DFT results

Calculations on LuRbCs₂Cl₆ (Fm3̄m) with r2SCAN0 yield an E_f of -2.49 eV per atom.

With r2SCAN+rVV10, we obtain for He₂NiO₂ (R3̄m) a net magnetic moment μ of 0.00 μ_B/atom.

With r2SCAN+rVV10, we obtain for Rb₂I₃Br₃ (Pmn2₁) a density of 4.35 g/cc, a decomposition energy (negative if stable) of 3 meV per atom and a crystal binding energy relative to isolated atoms of 2.35 eV per atom.

With r2SCAN+U fit to orders, mean field, we obtain for RuV2O6 (P42/mnm) (transition: Curie) a Curie temperature T_C in the mean-field approximation (energy-mapping method) of 155 K.

Calculations on MnS₂ (R3̄m) with r2SCAN+rVV10 (remark: the magnetic order is undecided) yield an energy gain of the FM state over the most stable alternative spin configuration of 0.0 meV per magnetic atom.

With r2SCAN+rVV10, we obtain for Na2Mn2BiAs (P4mm) a mean atomic volume of 22.9 Å³/atom.

Calculations on Ga₂BaGeSe₆ (P1) (spin polarisation off) with r2SCAN+rVV10 yield a computed min. direct gap of 1.98 eV. In the lab, Ga2BaGeSe6 (trigonal, R3) shows a band gap of 2.22 eV.

Calculations on NaGaC₂O₆ (R3̄) with the RPA on the volume (on PBEsol's orbitals) yield an equilibrium volume V_0 within the random phase approximation (RPA) of 10.11 Å³/atom.

Calculations on ScPt3 (Pm-3n) with PBE yield an E_f of -0.68 eV per atom. Experiment gives ScPt3 (Pm-3m) a formation enthalpy of -380 kJ/mol.

Calculations on half-Heusler RhMnSb with r2SCAN (remark: the magnetic order is undecided) yield a magnetization of 0.76 T, a magnitude of the spin polarisation of the Fermi-level density of states of 5 % and an energy gain of the FM state over the most stable alternative spin configuration of 3 meV per magnetic atom. In experiments on it, the saturation moment per atom is 1.21 μB (C1_b half-Heusler).

With PBE, we obtain for cubic SnCsCl₃ a density of 3.33 g/cc, a decomposition energy (negative if stable) of 6 meV per atom and a crystal binding energy relative to isolated atoms of 3.13 eV per atom. Measurements on SnCsCl3 (monoclinic, P21/c) find a density of 3.46 g/cm³ (single crystal, X-ray density).

With r2SCAN, we obtain for Ta₃Hf₂Ge₃C (P6₃/mcm) a density of 13.23 g/cc, a decomposition energy (negative if stable) of 127 meV per atom, a crystal binding energy relative to isolated atoms of 6.75 eV per atom and a total density of states (TDOS) at E_F of 0.55 per eV per atom.